First-principles data

Calculations on rhombohedral lithium sodium lead chloride LiNaPb<sub>2</sub>Cl<sub>6</sub> (R3) with HSE06 hybrid DFT yield a strong-absorption onset (α = 10 μm⁻¹) of 5.019 eV, an optical reflectivity at a wavelength of 589 nm of 11.40 %, a refractive index at 589 nm of 2.019, an Im(ñ) at 589 nm of 0.000, a refractive index at 193 nm of 2.368 and an Im(ñ) at 193 nm of 1.700.

Calculations on orthorhombic GeS (Pnma) with r2SCAN meta-GGA yield a strong-absorption onset (α = 10 μm⁻¹) of 2.158 eV, an optical reflectivity at a wavelength of 589 nm of 39.07 %, a refractive index at 589 nm of 4.306, a refractive index at 193 nm of 1.618 and an Im(ñ) at 193 nm of 2.792. In the lab, it shows a refractive index of 3.5 (single crystal, 298 K, zero-frequency limit, electronic part only).

Calculations on trigonal Zn<sub>5</sub>HgS<sub>5</sub>Se (P3m1) (-1.6% uniaxial deformation along [0001]) with HSE06 hybrid DFT yield a strong-absorption onset (α = 10 μm⁻¹) of 4.104 eV, an optical reflectivity at a wavelength of 589 nm of 17.77 %, a refractive index at 589 nm of 2.458, an Im(ñ) at 589 nm of 0.006, a refractive index at 193 nm of 2.801 and an Im(ñ) at 193 nm of 1.291.

With HSE06 hybrid DFT, we obtain for delafossite AgAlO2 (R-3m) a strong-absorption onset (α = 10 μm⁻¹) of 4.222 eV, an optical reflectivity at a wavelength of 589 nm of 13.30 %, a refractive index at 589 nm of 2.148, an Im(ñ) at 589 nm of 0.000, a refractive index at 193 nm of 1.847 and an Im(ñ) at 193 nm of 1.271.

Calculations on triclinic Al<sub>7</sub>N<sub>3</sub>Sb<sub>2</sub>As<sub>2</sub> (P1) (fixed Ga<sub>7</sub>N<sub>3</sub>Sb<sub>2</sub>As<sub>2</sub> cell) with GGA-PBEsol yield a strong-absorption onset (α = 10 μm⁻¹) of 1.521 eV, an optical reflectivity at a wavelength of 589 nm of 41.69 %, a refractive index at 589 nm of 4.282, an Im(ñ) at 589 nm of 1.213, a refractive index at 193 nm of 1.502 and an Im(ñ) at 193 nm of 2.308.

Calculations on rhombohedral barium lithium antimonide BaLi<sub>4</sub>Sb<sub>2</sub> (R-3m) with GGA-PBEsol yield a strong-absorption onset (α = 10 μm⁻¹) of 1.492 eV, an optical reflectivity at a wavelength of 589 nm of 38.15 %, a refractive index at 589 nm of 3.641, an Im(ñ) at 589 nm of 1.416, a refractive index at 193 nm of 0.821 and an Im(ñ) at 193 nm of 1.790.

Calculations on rhombohedral ScSiO (R-3m) with HSE06 hybrid DFT yield a strong-absorption onset (α = 10 μm⁻¹) of 1.954 eV, an optical reflectivity at a wavelength of 589 nm of 39.04 %, a refractive index at 589 nm of 4.086, an Im(ñ) at 589 nm of 0.972, a refractive index at 193 nm of 1.791 and an Im(ñ) at 193 nm of 1.834.

With DD-RSH-CAM, we obtain for trigonal Al<sub>4</sub>Ga<sub>2</sub>P<sub>5</sub>As (P3m1) (under biaxial strain of -1.5% in the (0001) plane) a strong-absorption onset (α = 10 μm⁻¹) of 3.821 eV, an optical reflectivity at a wavelength of 589 nm of 24.55 %, a refractive index at 589 nm of 2.965, an Im(ñ) at 589 nm of 0.000, a refractive index at 193 nm of 2.286 and an Im(ñ) at 193 nm of 2.987.

With MS2, we obtain for monoclinic barium bismuth oxide Ba<sub>2</sub>Bi<sub>2</sub>O<sub>7</sub> (C2/m) a strong-absorption onset (α = 10 μm⁻¹) of 2.102 eV, an optical reflectivity at a wavelength of 589 nm of 21.92 %, a refractive index at 589 nm of 2.664, an Im(ñ) at 589 nm of 0.472, a refractive index at 193 nm of 1.836 and an Im(ñ) at 193 nm of 0.336.

With DD-r2SCANH, we obtain for SrPbZn2Cl8 (I-4) a strong-absorption onset (α = 10 μm⁻¹) of 6.751 eV, an optical reflectivity at a wavelength of 589 nm of 8.293 %, a refractive index at 589 nm of 1.809, an Im(ñ) at 589 nm of 0.000, a refractive index at 193 nm of 2.367 and an Im(ñ) at 193 nm of 0.000.

Calculations on K2AuAgTe2 (C2/m) with r2SCAN meta-GGA yield a strong-absorption onset (α = 10 μm⁻¹) of 2.062 eV, an optical reflectivity at a wavelength of 589 nm of 27.86 %, a refractive index at 589 nm of 3.120, an Im(ñ) at 589 nm of 0.571, a refractive index at 193 nm of 1.208 and an Im(ñ) at 193 nm of 1.269.

Calculations on orthorhombic barium indium oxide BaIn<sub>4</sub>O<sub>7</sub> (Pmmn) with SG4 yield a strong-absorption onset (α = 10 μm⁻¹) of 2.716 eV, an optical reflectivity at a wavelength of 589 nm of 16.45 %, a refractive index at 589 nm of 2.316, an Im(ñ) at 589 nm of 0.304, a refractive index at 193 nm of 1.935 and an Im(ñ) at 193 nm of 0.667.

Calculations on monoclinic calcium niobium vanadium oxide CaNbVO<sub>6</sub> (Cm) (sheared by +3% between the [010] and [100] axes) with GGA-PBEsol yield a strong-absorption onset (α = 10 μm⁻¹) of 2.756 eV, an optical reflectivity at a wavelength of 589 nm of 20.07 %, a refractive index at 589 nm of 2.623, an Im(ñ) at 589 nm of 0.000, a refractive index at 193 nm of 1.891 and an Im(ñ) at 193 nm of 1.390.

With HSE06 hybrid DFT, we obtain for monoclinic magnesium aluminum phosphide Mg<sub>3</sub>Al<sub>2</sub>P<sub>4</sub> (C2/c) (P = 6 GPa) a strong-absorption onset (α = 10 μm⁻¹) of 3.412 eV, an optical reflectivity at a wavelength of 589 nm of 26.22 %, a refractive index at 589 nm of 3.099, an Im(ñ) at 589 nm of 0.001, a refractive index at 193 nm of 2.033 and an Im(ñ) at 193 nm of 2.961.

Calculations on Ba3ZnAs2O (P4/mmm) (at 0.5 GPa) with PBE0 yield a strong-absorption onset (α = 10 μm⁻¹) of 2.736 eV, an optical reflectivity at a wavelength of 589 nm of 19.13 %, a refractive index at 589 nm of 2.542, an Im(ñ) at 589 nm of 0.162, a refractive index at 193 nm of 1.981 and an Im(ñ) at 193 nm of 1.691.

With r2SCAN meta-GGA, we obtain for tetragonal bismuth telluride Bi<sub>2</sub>Te<sub>3</sub> (I4<sub>1</sub>md) (remark: doubtful: it relaxed to a cell whose proportions differ from the given one's by over 8%) a strong-absorption onset (α = 10 μm⁻¹) of 1.222 eV, an optical reflectivity at a wavelength of 589 nm of 41.80 %, a refractive index at 589 nm of 3.688, an Im(ñ) at 589 nm of 1.836, a refractive index at 193 nm of 1.081 and an Im(ñ) at 193 nm of 1.652. Measurements on Bi2Te3 (R-3m) find a refractive index of 9.2.

Calculations on La2Hf2O5Se2 (I4/mmm) with mBJ yield a strong-absorption onset (α = 10 μm⁻¹) of 3.296 eV, an optical reflectivity at a wavelength of 589 nm of 16.36 %, a refractive index at 589 nm of 2.358, an Im(ñ) at 589 nm of 0.000, a refractive index at 193 nm of 2.308 and an Im(ñ) at 193 nm of 1.281.

Calculations on trigonal HgMg<sub>5</sub>S<sub>4</sub>Se<sub>2</sub> (P3m1) (under biaxial strain of -4.5% in the (11-20) plane) with B1WC yield a strong-absorption onset (α = 10 μm⁻¹) of 4.090 eV, an optical reflectivity at a wavelength of 589 nm of 15.92 %, a refractive index at 589 nm of 2.328, an Im(ñ) at 589 nm of 0.012, a refractive index at 193 nm of 2.889 and an Im(ñ) at 193 nm of 0.817.

Calculations on Ag3CuS2 (I41/a) (-0.8% biaxial strain in the (001) plane) with GGA-PBEsol yield a strong-absorption onset (α = 10 μm⁻¹) of 1.663 eV, an optical reflectivity at a wavelength of 589 nm of 41.73 %, a refractive index at 589 nm of 4.108, a refractive index at 193 nm of 1.727 and an Im(ñ) at 193 nm of 1.728.

With AK13, we obtain for spinel Ge<sub>3</sub>N<sub>4</sub> (under biaxial strain of -2.4% in the (110) plane) a strong-absorption onset (α = 10 μm⁻¹) of 4.791 eV, an optical reflectivity at a wavelength of 589 nm of 17.15 %, a refractive index at 589 nm of 2.414, an Im(ñ) at 589 nm of 0.000, a refractive index at 193 nm of 2.993 and an Im(ñ) at 193 nm of 0.697. Measurements on unstrained Ge3N4 (Fd-3m) find a refractive index of 2.4 (Brillouin scattering combined with laser ultrasonics).

Calculations on rhombohedral TiSHBr (R3m) (fixed TiSHCl cell) with rVV10 yield a strong-absorption onset (α = 10 μm⁻¹) of 1.446 eV, an optical reflectivity at a wavelength of 589 nm of 33.89 %, a refractive index at 589 nm of 3.724, an Im(ñ) at 589 nm of 0.464, a refractive index at 193 nm of 1.208 and an Im(ñ) at 193 nm of 1.711.

With rev-vdW-DF2, we obtain for 2H-WTe<sub>2</sub> (+1.5% uniaxial deformation along [11-20]) (remark: doubtful) a strong-absorption onset (α = 10 μm⁻¹) of 1.358 eV.

Calculations on tetragonal barium bismuth palladium oxide BaBi<sub>2</sub>PdO<sub>5</sub> (P4/mbm) with HSE06 hybrid DFT yield a strong-absorption onset (α = 10 μm⁻¹) of 3.012 eV, an optical reflectivity at a wavelength of 589 nm of 20.67 %, a refractive index at 589 nm of 2.668, an Im(ñ) at 589 nm of 0.000, a refractive index at 193 nm of 2.410 and an Im(ñ) at 193 nm of 1.698.

Calculations on orthorhombic MnSc<sub>2</sub>TeO<sub>8</sub> (Cmmm) (↑↓↑↓ spin stacking of (110) planes) with HSE06 hybrid DFT yield a strong-absorption onset (α = 10 μm⁻¹) of 3.570 eV, an optical reflectivity at a wavelength of 589 nm of 15.12 %, a refractive index at 589 nm of 2.273, an Im(ñ) at 589 nm of 0.000, a refractive index at 193 nm of 2.055 and an Im(ñ) at 193 nm of 0.815.

Calculations on rhombohedral MgSr<sub>2</sub>AsPO<sub>8</sub> (R3m) with r2SCAN meta-GGA yield a strong-absorption onset (α = 10 μm⁻¹) of 6.105 eV, an optical reflectivity at a wavelength of 589 nm of 8.044 %, a refractive index at 589 nm of 1.792, an Im(ñ) at 589 nm of 0.000, a refractive index at 193 nm of 2.161 and an Im(ñ) at 193 nm of 0.211.

Calculations on orthorhombic HgCu<sub>2</sub>GeS<sub>4</sub> (Pmn2<sub>1</sub>) (P = 12 GPa) with r2SCAN meta-GGA yield a strong-absorption onset (α = 10 μm⁻¹) of 2.409 eV, an optical reflectivity at a wavelength of 589 nm of 28.26 %, a refractive index at 589 nm of 3.240, an Im(ñ) at 589 nm of 0.298, a refractive index at 193 nm of 2.114 and an Im(ñ) at 193 nm of 1.592.

With MS-PBEl, we obtain for rhombohedral magnesium mercury sulfide Mg<sub>4</sub>HgS<sub>5</sub> (R-3m) a strong-absorption onset (α = 10 μm⁻¹) of 2.915 eV, an optical reflectivity at a wavelength of 589 nm of 22.80 %, a refractive index at 589 nm of 2.827, an Im(ñ) at 589 nm of 0.035, a refractive index at 193 nm of 2.668 and an Im(ñ) at 193 nm of 1.930.

With HLE17, we obtain for LaTaN2O (Fmmm) (started as Fmmm) a strong-absorption onset (α = 10 μm⁻¹) of 1.478 eV, an optical reflectivity at a wavelength of 589 nm of 37.92 %, a refractive index at 589 nm of 3.630, an Im(ñ) at 589 nm of 1.398, a refractive index at 193 nm of 2.289 and an Im(ñ) at 193 nm of 0.928.

With MN12-SX, we obtain for tetragonal MgK<sub>2</sub>Cl<sub>2</sub>I<sub>2</sub> (I4/mmm) (P = 1.5 GPa) a strong-absorption onset (α = 10 μm⁻¹) of 6.286 eV, an optical reflectivity at a wavelength of 589 nm of 8.360 %, a refractive index at 589 nm of 1.813, an Im(ñ) at 589 nm of 0.000, a refractive index at 193 nm of 2.426 and an Im(ñ) at 193 nm of 0.181.

With GGA-PBEsol, we obtain for Sc2O3 (P63mc) (at 12 GPa) a strong-absorption onset (α = 10 μm⁻¹) of 2.410 eV, an optical reflectivity at a wavelength of 589 nm of 21.11 %, a refractive index at 589 nm of 2.676, an Im(ñ) at 589 nm of 0.231, a refractive index at 193 nm of 2.740 and an Im(ñ) at 193 nm of 1.571. Measurements on Sc2O3 (Ia-3) at ambient pressure find a refractive index of 1.9943 (single crystal, at 589.3 nm, small-prism refractometry).

With GGA-PBEsol, we obtain for CaGeC2O6 (R-3) a strong-absorption onset (α = 10 μm⁻¹) of 3.591 eV, an optical reflectivity at a wavelength of 589 nm of 12.33 %, a refractive index at 589 nm of 2.082, an Im(ñ) at 589 nm of 0.000, a refractive index at 193 nm of 2.488 and an Im(ñ) at 193 nm of 0.965.

Calculations on BiFeO3 (P4mm) with r2SCAN0 yield a strong-absorption onset (α = 10 μm⁻¹) of 5.424 eV, an optical reflectivity at a wavelength of 589 nm of 14.80 %, a refractive index at 589 nm of 2.250, an Im(ñ) at 589 nm of 0.000, a refractive index at 193 nm of 2.677 and an Im(ñ) at 193 nm of 0.793. As measured, BiFeO3 (R3c) has a refractive index of 2.6 (film, at 635 nm, transmission).